{"compound": "(110) CoNi2Zn surface", "space_group": "P4/mmm, tetragonal", "system": "slab thickness = 3.6 Å", "method": "GGA-PBEsol", "E_vac − E_F [eV]": 4.76}
{"compound": "(100) TaWMo2 surface", "space_group": "Immm, orthorhombic", "system": "slab thickness = 11.1 Å", "method": "r2SCAN meta-GGA", "E_vac − E_F [eV]": 4.11}
{"compound": "Mn2Co4Ga2C", "system": "slab cut parallel to the (101) plane, thickness t ≈ 8 Å (ordered-cell indices), Rh substitution at the outermost Co sites", "method": "r2SCAN meta-GGA", "remark": "doubtful", "E_vac − E_F [eV]": 4.56}
{"compound": "SrCrO4", "space_group": "Imma, orthorhombic", "method": "r2SCAN meta-GGA", "heat of formation [eV atom⁻¹]": -2.45, "measured": "SrCrO4 (monoclinic, P21/c): formation enthalpy -1435 kJ/mol, or -2.479 eV/atom"}
{"compound": "(10-10) PdPtSb2 surface", "space_group": "P-3m1, trigonal", "system": "slab thickness = 10.7 Å", "method": "r2SCAN+SOC", "remark": "doubtful", "D(E) averaged from about 0.2 eV below to about 0.2 eV above E_F [states/eV per atom]": 0.509}
{"compound": "Ti2Ni-type Hf2Pt", "method": "SCAN+rVV10", "remark": "doubtful: it includes the strain energy of another functional's geometry", "heat of formation [eV atom⁻¹]": -0.98}
{"compound": "Mg5STe3Se", "space_group": "Cm, monoclinic", "method": "PET-MAD-S 1.6 (machine-learned potential)", "heat of formation [eV atom⁻¹]": -1.25}
{"compound": "RaFeTeO6", "space_group": "P312, trigonal", "method": "r2SCAN meta-GGA", "a-axis lattice constant [Å]": 5.106, "c [Å]": 5.982}
{"compound": "(100) MgInAl surface", "space_group": "P4/nmm, tetragonal", "system": "slab thickness = 6.2 Å", "method": "HSE06 hybrid DFT", "theoretical band gap [eV]": 0.00}
{"compound": "MnCu2Ga", "space_group": "Fm-3m, cubic", "method": "BEEF-vdW", "remark": "doubtful: it includes the strain energy of another functional's geometry", "heat of formation [eV atom⁻¹]": -0.02}
{"compound": "LaVO4", "space_group": "P21/c", "system": "Lu substituting for La, 1 in 4", "method": "HSE06 hybrid DFT", "theoretical largest energy gap near the Fermi level [eV]": 5.155, "theoretical E_LUMO − E_HOMO [eV]": 5.155, "measured": "LaVO4 (P21/c): optical gap 3.4 eV (roughly, from a Tauc plot that assumes an indirect gap, at room temperature, by diffuse reflectance, on a polycrystal)"}
{"compound": "Fe2Pd6Cu", "space_group": "Fmmm", "method": "GGA-PBEsol", "v_L (polycrystal) [km/s]": 4.971, "S-wave velocity of the polycrystalline material [km/s]": 2.377, "Θ_D (elastic) [K]": 332.6}
{"compound": "Li2CaMgCl6", "space_group": "R3, rhombohedral", "system": "Zn_Mg center, sublattice concentration 1/4", "method": "HSE06 hybrid DFT", "remark": "doubtful: it includes the strain energy of another functional's geometry", "substitution energy E_sub [eV]": 2.38}
{"compound": "TiMoSeTe3", "space_group": "C2/m, monoclinic", "system": "free-standing 2D crystal, 2-layer-thick film", "method": "DFT-LDA", "theoretical band gap [eV]": 0.00}
{"compound": "Ca2AlGeP", "space_group": "P21/m, monoclinic", "system": "Hg_Al center, 12.5% Hg doping", "method": "HSE06 hybrid DFT", "theoretical largest energy gap near the Fermi level [eV]": 0.386, "theoretical E_LUMO − E_HOMO [eV]": 0.000}
{"compound": "(11-20) Ca2Zn2SiGe surface", "space_group": "P-6m2, hexagonal", "system": "slab thickness = 4.2 Å", "method": "HSEsol", "electron affinity χ [eV]": 3.00}
{"compound": "Sr2CuO2Cl", "space_group": "R-3m, rhombohedral", "method": "PBEsol+U", "theoretical largest energy gap near the Fermi level [eV]": 2.971, "theoretical E_LUMO − E_HOMO [eV]": 2.971}
{"compound": "InGaP2", "space_group": "Cm", "system": "(010) surface, 4.0 Å film", "method": "PBEsol+D3(BJ)", "remark": "doubtful: it includes the strain energy of another functional's geometry", "surface energy per unit area [J/m2]": 0.86}
{"compound": "UIrAl", "space_group": "P-62m", "method": "r2SCAN meta-GGA", "magnetic moment [μB/atom]": 0.68, "measured": "saturation moment per atom 0.32 μB (magnetization)"}
{"compound": "chalcopyrite MgSiAs2", "system": "Cu_Si center, sublattice concentration 1/10", "method": "r2SCAN meta-GGA", "substitution energy E_sub [eV]": 2.53}
{"compound": "LaRu2SiAs", "space_group": "I4mm, tetragonal", "system": "V_Ru⁰ center, 25-atom simulation cell", "method": "r2SCAN meta-GGA", "D(E) averaged from about 0.4 eV below to about 0.4 eV above E_F [states/eV per atom]": 0.468}
{"compound": "SrHg2InSb", "space_group": "C2/m, monoclinic", "method": "PET-OMAD-S (machine-learned potential)", "Θ_D (elastic) [K]": 150.0}
{"compound": "TiSn2S2Se4", "space_group": "P-3m1, trigonal", "system": "I_Se center (next to 3 Ti), sublattice concentration 1/16", "method": "r2SCAN+rVV10", "remark": "doubtful", "total spin moment m_s of the cell [μ_B]": 0.998}
{"compound": "Sr2PdGe2", "space_group": "C2/m", "system": "(010) surface, 8.8 Å film", "method": "DFT-LDA", "remark": "doubtful: it includes the strain energy of another functional's geometry", "surface energy per unit area [J/m2]": 1.02}